* MnPt7Ge2 (space group I4/mmm): r2SCAN meta-GGA volume 16 Å³ per atom
* LaSSe (space group P2₁/c, No. 14): r2SCAN meta-GGA volume 25 Å³ per atom
* tetragonal cesium perrhenate (space group I4₁/amd, No. 141): r²SCAN+rVV10 volume 21 Å³ per atom
* Cu₁₆Mo₇O₃₂Te (space group I222, No. 23): r²SCANh volume 15 Å³ per atom
* BeCu₂SiTe₄ (space group I4̄2m, No. 121): r²SCAN+rVV10 volume 25 Å³ per atom
* InScSe₃ (space group Cmc2₁, No. 36): r²SCAN+rVV10 volume 27 Å³ per atom
* As₄Ba₃Bi (space group Immm, No. 71): r²SCAN+rVV10 volume 33 Å³ per atom
* antimony phosphate (space group P2₁/m, No. 11): r²SCAN+rVV10 volume 13 Å³ per atom
* MnSnI4 (space group C2/m): r²SCAN+rVV10 volume 37 Å³ per atom
* Hf₃Lu₄O₁₂ (space group P1̄, No. 2): r2SCAN meta-GGA volume 13 Å³ per atom
* Al₇Ga₂₄N₃₂Y (space group P1, No. 1): r²SCANh volume 11 Å³ per atom
* La2InN (space group Cmcm): r2SCAN meta-GGA volume 24 Å³ per atom
* pyrochlore lutetium titanate: r2SCAN meta-GGA volume 11 Å³ per atom
* MgO₆TeTi (space group P4₂nm, No. 102): r²SCAN+U volume 11 Å³ per atom
* Al₈C₃₂OTi₂₄ (space group Cm, No. 8), spin-restricted: r2SCAN meta-GGA volume 10 Å³ per atom
* Al₉Pt₄Sc₁₁ (space group Cmmm, No. 65): r2SCAN meta-GGA volume 19 Å³ per atom
* GaLaO₅Sr₂ (space group Fmmm, No. 69): HSE06 hybrid DFT volume 15 Å³ per atom
* β-Zr (space group Im-3m): r2SCAN meta-GGA volume 23 Å³ per atom [experiment: volume = 23.72 Å³/atom (diffraction)]
* Ba₁₅LiO₃₅Zr₁₀ (space group I4̄, No. 82), spin-restricted: r2SCAN meta-GGA volume 16 Å³ per atom
* AsNdTe (space group Pnma, No. 62): r²SCAN+rVV10 volume 27 Å³ per atom
* Ba2Ti6O13 (space group C2/m): r2SCAN meta-GGA volume 13 Å³ per atom
* NZnZr₃ (space group Cmcm, No. 63): DFT-LDA volume 16 Å³ per atom
* Ga₂LaRu (space group Cmcm, No. 63): r2SCAN meta-GGA volume 20 Å³ per atom
* Ni5GaAl2 (space group I4/mmm): r2SCAN meta-GGA volume 11 Å³ per atom